L12 PdPt$_3$ | PBEsol | S-wave velocity of the polycrystalline material 1.930 km/s | Debye temperature from elastic constants 263.7 K
BaAuSb (P6$_3$/mmc) | PET-OMAD-S (machine-learned potential) | C44 23.43 GPa | VRH Poisson's ratio 0.263 | longitudinal sound speed in the polycrystalline material 3.189 km/s | S-wave velocity of the polycrystalline material 1.808 km/s | Debye temperature from elastic constants 192.4 K
NaCl-type TlBr | PET-OMAD-S (machine-learned potential) (remark: without LO-TO splitting) | highest phonon wavenumber at q = 0 (without LO–TO splitting) 60 cm⁻¹; vs expt.: TlBr (Pm-3m): zone-centre TO phonon 43 cm⁻¹ (infrared reflectivity oscillator fit)
NaP$_3$ (R-3m) | PBEsol | bulk modulus K 13 GPa
β1-Cu3Al (Fm-3m), +2.4% biaxial strain in the (001) plane | PBE | calculated band gap 0.00 eV
MgGeO$_3$ ilmenite, at 4 GPa | PBEsol | calculated E$_g$ (direct) 4.256 eV; vs expt.: MgGeO3 (Pbca) at ambient pressure: optical gap 5.68 eV (polycrystal, 295 K, diffuse reflectance)
CaPd$_2$Si$_2$ (I4/mmm) | PET-OMAD-S (machine-learned potential) | volume per atom 17.0 Å³/atom
Ti2CuAl (P4/mmm) | r2SCAN (remark: without LO-TO splitting) | highest phonon wavenumber at q = 0 (without LO–TO splitting) 320 cm⁻¹